Computed values

- V4Fe (space group I4/m), pressurized to 6 GPa: DFT (r2SCAN) (remark: without LO-TO splitting) maximum zone-center phonon frequency (no LO-TO splitting) 349 cm^-1
- MgHg2S3 (space group Immm): DFT (LDA) formation energy from the elements -0.6 eV atom⁻¹
- CeCuGe (space group P63/mmc), biaxially strained by -0.8% in the (0001) plane: AM05 magnetic moment 0.3 Bohr magnetons per atom [experiment: unstrained CeCuGe (P63/mmc): saturation moment per atom 0.4 μB (powder, 4.2 K, magnetization to 35 T extrapolated to zero field)]
- Sn3N4 (space group R-3m): LAK calculated E_g (direct) 0.539 eV [experiment: Sn3N4 (Fd-3m): band gap 1.6 eV (powder, soft X-ray absorption and emission spectroscopy)]
- Nb2Ta (space group C2/m): DFT (LDA) volume 17 Å³ per atom
- Sn3Si2Ge (space group Imm2), biaxially strained by -1.5% in the (001) plane: GFN1-xTB (tight binding) volume 27 Å³ per atom
- TiRu2RhAl2 (space group Cmmm): hybrid DFT (HSE06) volume 13 Å³ per atom
- ZnHgSi2O6 (space group R3): GW (G0W0@r2SCAN) calculated band gap 3.9 eV
- YAlPAs (space group P3m1): MACE-MPA-0 (machine-learned potential) (remark: without LO-TO splitting) maximum zone-center phonon frequency (no LO-TO splitting) 394 cm^-1
- BaNi3O4 (space group Cmmm): DFT-PBEsol N(E) within ~0.2 eV of E_F 0.641 states/eV per atom, electron spin polarization in an energy window around E_F -52.90 %, largest local magnetic moment (spin contribution) 0.727 Bohr magnetons
- Mo2AlRh (space group P4/mmm): DFT (r2SCAN) mass per unit volume 9.069 g/cc, mean nearest-neighbour (NN) spacing 2.574 Å, lattice parameter along the a axis 3.640 Å, unit cell dimension c 4.446 Å, average distance from the Al site to its 12 nearest neighbors 2.773 Å
- LaP2O4I (space group P4/mmm): MACE-MPA-0 (machine-learned potential) volume 15 Å³ per atom
- In3AsS3 (space group Cm): RS-DDH calculated band gap 1.3 eV
- Ti2CoAl8 (space group P4/mmm), on the lattice of Zr2CoAl8: DFT (r2SCAN) mean nearest-neighbour (NN) spacing 2.676 Å, average distance from the Ti site to its 12 nearest neighbors 2.883 Å
- Mn2FeGe (space group P4/mmm): PBEsol+SOC N(E) within ~0.2 eV of E_F 0.645 states/eV per atom, largest local magnetic moment (spin contribution) 2.010 Bohr magnetons, maximum absolute site-resolved orbital moment m_orb 0.049 Bohr magnetons
- CaSn2 (space group Cmcm): DFT-PBEsol (remark: doubtful) N(E) within ~0.2 eV of E_F 0.611 states/eV per atom